Simulation summary

## Ga2AlSb3 [I-4m2], +3.6% uniaxial strain parallel to [100]
DFT (PBEsol) results
cell volume per atom: 29 Å³/atom

## MgScCu [P-62m]
r2SCAN meta-GGA results
cell volume per atom: 19 Å³/atom

## Heusler MnPd2Ge [Fm-3m]
MACE-MPA-0 (machine-learned potential) results
cell volume per atom: 15 Å³/atom

## Cu2InBTe2Se2 [P1]
r2SCAN meta-GGA results
cell volume per atom: 23 Å³/atom

## TaVPt2 [Fmmm]
PET-OMat-S (machine-learned potential) results
cell volume per atom: 15 Å³/atom

## Cd2STe [P-4m2], +2.4% uniaxial strain along [100]
DFT (PBEsol) results
cell volume per atom: 29 Å³/atom

## Ni2Ga2Ge [P-3m1]
DFT (PBEsol) results
cell volume per atom: 14 Å³/atom

## antiperovskite Mn4N [Pm-3m]
DFT (PBEsol) results
cell volume per atom: 10 Å³/atom
experimental value: volume = 11.57 Å³/atom (diffraction)

## Li2SrPbBi2 [P-3m1]
HSE06 hybrid DFT results
cell volume per atom: 28 Å³/atom

## Hf2PdN [R3m]
DFT (PBEsol) results
cell volume per atom: 15 Å³/atom

## NbMoSi4 [P4/mmm]
SCAN+rVV10 results
cell volume per atom: 14 Å³/atom

## GaAlN2 [R-3m], at 6 gigapascals
r2SCAN meta-GGA results
cell volume per atom: 9 Å³/atom

## HfTiSi [P4/nmm]
HISS results
cell volume per atom: 17 Å³/atom

## MgLi2SnSe4 [I-4]
PBEsol+D3(BJ) results
cell volume per atom: 24 Å³/atom

## kesterite Cu2ZnGeTe4, -0.5% isotropic strain within the (110) plane
r2SCAN meta-GGA results
cell volume per atom: 27 Å³/atom

## YTiNb2Ge2 [P4mm]
HSE06 hybrid DFT results
cell volume per atom: 19 Å³/atom

## Ba2ScSbO6 [Fm-3m]
PET-OMAD-S (machine-learned potential) results
cell volume per atom: 14 Å³/atom

## AlN [F-43m], at 4 gigapascals
DFT (PBEsol) results
cell volume per atom: 10 Å³/atom
experimental value: AlN (P63mc) at ambient pressure: volume = 10.43 Å³/atom (diffraction)

## MgSc2B6 [P6/mmm]
PET-MAD-S 1.6 (machine-learned potential) results
cell volume per atom: 10 Å³/atom

## In5GaSe3S3 [P3m1]
r2SCAN+D3(BJ) results
cell volume per atom: 27 Å³/atom

## Mg3ZnO4 [P-6m2]
revPBE0 results
cell volume per atom: 11 Å³/atom

## CaSrF2 [C2/m]
DFT (PBEsol) results
cell volume per atom: 22 Å³/atom

## Ti2CO [P-3m1]
DFT (PBEsol) results
cell volume per atom: 10 Å³/atom

## SnS [P3m1]
optB88-vdW results
remark: doubtful: it relaxed to a cell whose proportions differ from the given one's by over 8%
cell volume per atom: 27 Å³/atom
experimental value: SnS (Pnma): volume = 24.31 Å³/atom (diffraction)

## D019 Ti3Ga [P63/mmc]
HSE06 hybrid DFT results
cell volume per atom: 16 Å³/atom
experimental value: volume = 16.54 Å³/atom (diffraction)

## Ru3Pt2Ni [P4/mmm], +0.75% isotropic strain within the (100) plane
MACE-MPA-0 (machine-learned potential) results
cell volume per atom: 14 Å³/atom

## Li3Zn [P4/mmm]
HSE12 results
remark: doubtful: it relaxed to a cell whose proportions differ from the given one's by over 8%
cell volume per atom: 18 Å³/atom

## Hf2Zn2Sn [Cmmm]
PET-OMat-S (machine-learned potential) results
cell volume per atom: 19 Å³/atom

## NbMoS3Se [P3m1], +1.5% uniaxial strain along [11-20]
r2SCAN+rVV10 results
cell volume per atom: 20 Å³/atom

## CuIrS2 [P21/m]
PET-OMat-S (machine-learned potential) results
cell volume per atom: 19 Å³/atom

## V8Au [I4/mmm]
r2SCAN meta-GGA results
cell volume per atom: 14 Å³/atom

## BaCaCdSb2 [Cmc21]
SevenNet-0 (machine-learned potential) results
cell volume per atom: 34 Å³/atom